PBEsol run on Pt4Ni3Sn [I4/mmm], (100) surface, 5.8 Å film finished: mean nearest-neighbour distance = 2.571 Å, slab thickness between the outermost nuclei = 4.475 Å, shortest interatomic distance = 2.513 Å
HSE06 run on Al2BInP4 [R3m], neutral vacancy on the B sublattice, 32 atoms per supercell, pure elements as reference (remark: doubtful: it includes the strain energy of another functional's geometry) finished: formation enthalpy = 1.50 eV
r2SCAN run on Ni2Sb2Y, (100)-oriented film, roughly 9 angstroms thick, using the ordered phase's crystallographic axes, outermost nickel atoms replaced by copper finished: workfunction = 4.29 eV
HSE06 run on (110)-oriented beta-C2CuRb surface, 6.3 Å thick layer finished: mean nearest-neighbour distance = 1.881 Å, slab thickness between the outermost nuclei = 3.237 Å, shortest interatomic distance = 1.243 Å
r2SCAN run on (110)-oriented F6KMnRb surface [F-43m], 8.8 Å thick layer finished: magnetic moment = 0.33 Bohr magnetons per atom
AM05 run on CdCu4S4Se4Si2Zn [P1] finished: reciprocal of the direction-averaged inverse hole effective mass = 0.422 m₀
LDA run on Mg5Ag4Cu [P4/mmm], neutral Ag vacancy (8-fold site), 40-atom cell, from the pure elements (remark: doubtful: it includes the strain energy of another functional's geometry) finished: formation enthalpy = 1.17 eV
LDA run on BGaIn2P4 [Pm], neutral Ga-on-In antisite defect (site 1 of 2), 32 atoms per supercell, pure elements as reference (remark: doubtful: it includes the strain energy of another functional's geometry) finished: formation enthalpy = -0.35 eV
PBEsol run on AlGa2Mg3 [Ibam] (remark: without LO-TO splitting) finished: highest phonon wavenumber at q = 0 (without LO–TO splitting) = 339 cm^-1
SG4 run on LaAg5Zn7 [C2], (100) surface, 13.7 Å film finished: calculated bandgap = 0.00 eV
MACE-MPA-0 (machine-learned potential) run on CHf2Rh6 [Fm-3m], neutral interstitial O, 36 atoms per supercell, pure elements as reference finished: formation enthalpy = -0.36 eV
r2SCAN run on (110)-oriented CaPt2Y surface [Amm2], 10.0 Å thick layer finished: workfunction = 3.21 eV
HSE06 run on Ge6Hf5Mo5 [P321], neutral vacancy on the Mo sublattice (14-fold site), supercell size: 32 atoms finished: average DOS within approximately ±0.4 eV of the Fermi level = 0.452 states/eV per atom
PBEsol run on Ba2BiNbO6 [R3], neutral O vacancy (3-fold site), 30-atom cell finished: calculated maximum bandgap in the neighbourhood of the Fermi energy = 1.606 eV, calculated ε(lowest unoccupied) − ε(highest occupied) = 1.606 eV; vs measured: Ba2BiNbO6 (double perovskite, R-3): band gap 2.8 eV (film, 300 K, UV-vis-NIR absorption)
rev-vdW-DF2 run on (100)-oriented GePt2Si2 surface [P2_1/m], 11.9 Å thick layer (remark: doubtful: it includes the strain energy of another functional's geometry) finished: surface energy γ = 1.14 J/m2
r2SCAN+SOC run on Rh5Sb4Sr2 [Fmmm], Bi replacing Sb, 1 of 12 replaced (remark: doubtful: it includes the strain energy of another functional's geometry) finished: substitution energy = 0.93 eV
HSE06 run on (100)-oriented Br5ClCs2Ir surface [I4mm], 14.7 Å thick layer finished: VBM depth below vacuum = 6.89 eV
HSE06 run on O7P2Si [P2_1/c], neutral interstitial O, supercell size: 40 atoms finished: calculated maximum bandgap in the neighbourhood of the Fermi energy = 7.002 eV, calculated ε(lowest unoccupied) − ε(highest occupied) = 7.002 eV
r2SCAN run on CoIn2Sc3 [P4/mmm], neutral vacancy on the Co sublattice, supercell size: 24 atoms (remark: doubtful) finished: total spin magnetic moment of the cell = 0.139 μ_B
PBEsol run on As2Au3Ba6Sb [Immm] (remark: doubtful) finished: me* = 0.12 m₀
PBEsol run on (0001)-oriented Pd2Sc2Sn surface [R-3m], 14.7 Å thick layer finished: surface energy γ = 1.45 J/m2
r2SCAN run on (100)-oriented FeMnSn4 surface [I422], 6.5 Å thick layer finished: average DOS within approximately ±0.2 eV of the Fermi level = 0.523 states/eV per atom, degree of spin polarisation around EF = -32.98 %, largest atomic spin magnetic moment = 3.528 μ_B
r2SCAN run on LaRu [P63/mmc], neutral C interstitial, 32-atom cell finished: greatest distance moved by any host atom = 0.180 Å
HISS run on ordered BaGa0.5Al0.5 [R3m], neutral Ga-on-Al antisite defect, supercell size: 28 atoms finished: average DOS within approximately ±0.4 eV of the Fermi level = 0.583 states/eV per atom